Computed values

Formula; Symmetry; System; Theory; Calculated band-gap energy [eV]; measured
tetragonal Hf2CB; I41/amd, #141; using the Hf2CN cell parameters; LAK; 0.00; -
tetragonal HfNbSi2As2; P4mm, #99; -; HSE06; 0.00; -
Ga3AlP4; P3m1; -; r2SCAN0; 3.01; -
tetragonal silver indium selenide; -; +1.5% biaxial strain parallel to (110), zero out-of-plane strain; r2SCAN; 0.37; unstrained AgInSe2 (I-42d): band gap 1.2 eV (powder, optical band gap)